Within G₀W₀@r2SCAN, hexagonal ordered InSe0.75S0.25 (#186) is found to have an electron complexity factor (G0W0) of 1, a G0W0 electron effective mass along the lightest direction of 0.13 mₑ, a me* (G0W0, heaviest direction) of 0.16 mₑ, an assured n-type complexity factor calculated with G0W0 of 1 and an assured electron density-of-states effective mass (G0W0) of 0.15 mₑ.

Within r2SCAN meta-GGA, rhombohedral AlZnSbTe (#160) is found to have a κL along the highest-κ direction at 300 K (r2SCAN, BTE) of 16.05 W/m-K and a r2SCAN gain in phonon thermal conductivity at 300 K with all elements monoisotopic of 3.97 %.

Within r2SCAN's bands fitted to HSE06's (with spin-orbit coupling), monoclinic BiSrSe2F (#11) (temperature: 900, bands: hse06, carriers: electrons, doping: 19) is found to have a HSE06 band gap of the underlying bands, including spin–orbit coupling of 0.48 eV.

Measurements on Ti5Si4 (P41212) find a Young's modulus of 241 GPa (polycrystal, nanoindentation at 50 mN). tetragonal Ti5Si4 (#92) was studied in r2SCAN meta-GGA, where its modulus of rigidity (G) equals 102 GPa and its modulus of elasticity equals 250 GPa.

Within r2SCAN meta-GGA, the (201) surface of Lu3HfAs4 (Cmmm) is found to have a surface formation energy of 0.76 J/m^2.

rhombohedral Al4Hf3C6 (#166) was studied in the Boltzmann equation for a metal (r2SCAN, scaled by Ziman's formula, with PBEsol's spin-orbit correction), where its phonon contribution to the resistivity at 77 K from Ziman's formula with the r2SCAN functional and any spin-orbit coupling (SOC) correction equals 2.82 μΩ cm.

In the lab, In5AgTe8 (P-42m) shows a thermal conductivity of 1.08 W/(m K) (polycrystal, 295 K, laser flash). tetragonal In5AgTe8 (#111) was studied in HSE06 hybrid DFT, where its lattice thermal conductivity along the a axis at 300 K from the Boltzmann transport equation with HSE06 equals 2.47 W/m-K, its κL along b at 300 K (BTE, HSE06) equals 2.47 W/m-K, its HSE06 lattice thermal conductivity κ_lat in the c direction at 300 K from the phonon Boltzmann equation equals 1.28 W/m-K, its Λ50 at 300 K (phonon BTE, HSE06) equals 57.2 nm, its average isotopically pure lattice thermal conductivity at 300 K (BTE, HSE06) equals 2.09 W/m-K and its 4ph share of the total scattering rate of heat-carrying phonons at 300 K (HSE06 phonon BTE) equals 16.5 %.

cubic mercury indium sulfide (#227) was studied in HSE06 hybrid DFT, where its HSE06 Fermi surface complexity factor for electrons equals 0.9, its HSE06 electron effective mass along the lightest direction equals 0.11 mₑ, its me* (HSE06, heaviest direction) equals 0.11 mₑ, its minimum vertical separation between the two lowest conduction bands near the CBM (HSE06) equals 0.82 eV, its assured electron Fermi-surface complexity factor Nv*K* at the HSE06 level equals 0.9 and its assured electron DOS mass mde calculated with the HSE06 hybrid functional equals 0.10 mₑ.